DFT results

Within r2SCAN, TaMoCSi [R3m] is found to have a cell volume per atom of 13.6 Å³/atom.
rhombohedral ScNbCo2Sb2 [R3m, No. 160] was studied in PBEsol, where its cell volume per atom equals 17.6 Å³/atom.
Within r2SCAN, hexagonal Ru9Pt [P-6m2, No. 187] (at a pressure of 4.5 GPa) is found to have a cell volume per atom of 13.5 Å³/atom.
In experiments on SiO2 (P1), the volume is 14.74 Å³/atom (diffraction). Within MACE-MPA-0 (machine-learned potential), triclinic SiO2 [P1, No. 1] is found to have a cell volume per atom of 17.5 Å³/atom.
Within PBEsol, HfZrN2 [P-3m1] is found to have a cell volume per atom of 11.6 Å³/atom.
orthorhombic PbCd2S3 [Imm2, No. 44] was studied in PBE, where its cell volume per atom equals 29.6 Å³/atom.
rhombohedral AgScS2 [R3m, No. 160] was studied in PET-OMat-S (machine-learned potential), where its cell volume per atom equals 21.1 Å³/atom.
Within PBE, rhombohedral LuAlO3 [R32, No. 155] is found to have a cell volume per atom of 11.3 Å³/atom.
Within SevenNet-0 (machine-learned potential), trigonal Nb4BCP2 [P-3m1, No. 164] is found to have a cell volume per atom of 14.2 Å³/atom.
Within MACE-MPA-0 (machine-learned potential), Ti2Si3C5 [P3m1] (+2.4% uniaxial strain along [1-100]) is found to have a cell volume per atom of 11.8 Å³/atom.
orthorhombic GeSi2N4 [Imma, No. 74] ([100] axis strained uniaxially by +1.2%) was studied in GFN1-xTB (tight binding), where its cell volume per atom equals 9.5 Å³/atom.
Within PET-MAD-S 1.6 (machine-learned potential), tetragonal Sr2TiNbO6 [P4/mmm, No. 123] ([110] axis strained uniaxially by +0.8%) is found to have a cell volume per atom of 12.6 Å³/atom.